{"formula": "L12 Rh3Zr", "sg": "Pm-3m", "case": "+2.4% (111) biaxial strain", "xc": "PET-MAD-S 1.6 (machine-learned potential)", "volume [Å³ per atom]": 15.7, "observed": "unstrained Rh3Zr (Pm-3m): volume 15.06 Å³/atom (diffraction)"}
{"formula": "NiSi", "sg": "Immm", "xc": "PBEsol", "remark": "without LO-TO splitting", "highest zone-center phonon frequency [cm⁻¹]": 487, "observed": "NiSi (Pnma): highest zone-centre phonon 398 cm⁻¹ (film, Raman scattering at room temperature)"}
{"formula": "CuLaTe", "sg": "P-6m2", "case": "lattice fixed to that of LaPdTe", "xc": "HSE06", "density of states within about 0.2 eV of the Fermi level [states/eV per atom]": 0.126}
{"formula": "ZnRhSr2", "sg": "R3m", "xc": "r2SCAN+rVV10+SOC", "density of states within about 0.2 eV of the Fermi level [states/eV per atom]": 0.706}
{"formula": "Ca4AsSbO", "sg": "I4mm", "xc": "PET-OMat-S+D3(BJ) (machine-learned potential)", "lowest optical phonon at the zone centre (negative if imaginary) [cm⁻¹]": 89.65, "mean lattice thermal conductivity at 300 K [W/(m K)]": 3.401, "lattice thermal conductivity across the c axis at 300 K [W/(m K)]": 3.936, "lattice thermal conductivity along the c axis at 300 K [W/(m K)]": 2.331, "mean lattice thermal conductivity at 300 K with a single isotope of each element [W/(m K)]": 3.431}
{"formula": "BSi2P", "sg": "I-42d", "case": "pressurized to 6 GPa", "xc": "vdW-DF3-opt1", "volume [Å³ per atom]": 14.6}
{"formula": "SnZnBaSi2", "sg": "I-4m2", "xc": "PET-MAD-S 1.6 (machine-learned potential)", "remark": "without LO-TO splitting", "highest zone-center phonon frequency [cm⁻¹]": 309}
{"formula": "Ga2Mg6N", "sg": "Fm-3m", "xc": "HSE06", "bulk modulus [GPa]": 57}
{"formula": "ZnPt2ScPr", "sg": "F222", "xc": "PBEsol+SOC", "net magnetic moment [μB per atom]": 0.47}
{"formula": "MnVCs2F6", "sg": "Fm-3m", "xc": "r2SCAN", "remark": "without LO-TO splitting", "highest zone-center phonon frequency [cm⁻¹]": 438}
{"formula": "AuRaSeF", "sg": "P4/nmm", "case": "-1% (110) biaxial strain", "xc": "HSE06", "strain normal to the (110) plane [%]": 1.319}
{"formula": "LaSF", "sg": "R-3m", "xc": "HSE06", "computed smallest direct gap [eV]": 4.080, "observed": "LaSF (P4/nmm): band gap 2.71 eV (powder, diffuse reflectance)"}
{"formula": "NiScSi", "sg": "P-62m", "xc": "PBEsol", "volume [Å³ per atom]": 14.2, "observed": "NiScSi (Pnma): volume 14.81 Å³/atom (diffraction)"}
{"formula": "Zn4AlGa3P4O4", "sg": "P1", "xc": "r2SCAN", "hole mass (harmonic mean over directions) [m_e]": 1.011, "highest zone-centre vibration of the computed cell [cm⁻¹]": 640.7, "energy of mixing from ZnGaPO and ZnAlPO in the Pca21 structure [meV/atom]": 0.153}
{"formula": "Zn2Cd3Te5", "sg": "R3m", "xc": "PET-MAD-S 1.6+D3(BJ) (machine-learned potential)", "elastic constant C44 [GPa]": 13.82, "Poisson's ratio (Hill average)": 0.331, "longitudinal speed of sound in a polycrystal [km/s]": 3.354, "transverse speed of sound in a polycrystal [km/s]": 1.687, "elastic Debye temperature [K]": 177.7}
{"formula": "ZnLaSi", "sg": "P-6m2", "case": "+2% (0001) biaxial strain", "xc": "PBEsol", "lowest optical phonon at the zone centre (negative if imaginary) [cm⁻¹]": 110.8}
{"formula": "PbB2SnO6", "sg": "R-3", "case": "ε_[0001] = +1%, uniaxial", "xc": "PBEsol", "static dielectric constant": 15.2}
{"formula": "Zn2HgBeS4", "sg": "R3m", "xc": "PBEsol", "mean electron effective mass [electron masses]": 0.17}
{"formula": "TlSrLiCl6", "sg": "P312", "xc": "HSE06+BSE", "binding energy of the lowest direct exciton [eV]": 1.224, "energy of the lowest bright exciton [eV]": 1.955}
{"formula": "Ba2In2O5", "sg": "P4/mmm", "xc": "PBEsol", "elastic constant C33 [GPa]": 128.9, "elastic constant C44 [GPa]": 36.92, "Poisson's ratio (Hill average)": 0.374}
{"formula": "MoHfTiSi6", "sg": "P2", "xc": "r2SCAN", "formation energy [eV per atom]": -0.47}
{"formula": "Nb3ZrS5Te3", "sg": "P3m1", "xc": "r2SCAN", "density of states within about 0.4 eV of the Fermi level [states/eV per atom]": 0.566}
{"formula": "Hg3Se2Te", "sg": "C222", "xc": "r2SCAN", "computed band gap [eV]": 0.00}
{"formula": "PdRu7", "sg": "Im-3m", "case": "lattice fixed to that of Fe7Pd", "xc": "LDA", "density of states within about 0.2 eV of the Fermi level [states/eV per atom]": 1.615}
{"formula": "Ag2InGaO4", "sg": "Pmma", "xc": "r2SCAN", "density [g/cm³]": 7.227, "mean distance to the nearest neighbour [Å]": 2.045, "lattice constant a [Å]": 12.51, "lattice constant b [Å]": 3.129, "lattice constant c [Å]": 5.450, "mean distance from the Ag site to its 2 nearest neighbours [Å]": 2.092}
{"formula": "CdAg2I4", "sg": "P-42m", "xc": "GFN1-xTB (tight binding)", "lowest optical phonon at the zone centre (negative if imaginary) [cm⁻¹]": 38.62}
{"formula": "Na2RbP", "sg": "Fm-3m", "xc": "DD-r2SCANH", "computed smallest direct gap [eV]": 2.063}
{"formula": "TaTlLiKSe4", "sg": "I222", "xc": "r2SCAN", "remark": "without LO-TO splitting", "highest zone-center phonon frequency [cm⁻¹]": 293}
{"formula": "CdZnMg2Li4As4", "sg": "I-42m", "xc": "PBEsol", "remark": "doubtful", "mean electronic relative permittivity": 10.15, "long-wavelength refractive index (mean over directions)": 3.187}
{"formula": "PdHf3", "sg": "P4/mmm", "xc": "LDA", "lowest optical phonon at the zone centre (negative if imaginary) [cm⁻¹]": 96.28}
{"formula": "AlIrMnTa", "sg": "F-43m", "xc": "r2SCAN50", "computed smallest direct gap [eV]": 4.032}
{"formula": "WMo3", "sg": "Pm-3n", "xc": "HSE06", "volume [Å³ per atom]": 15.8}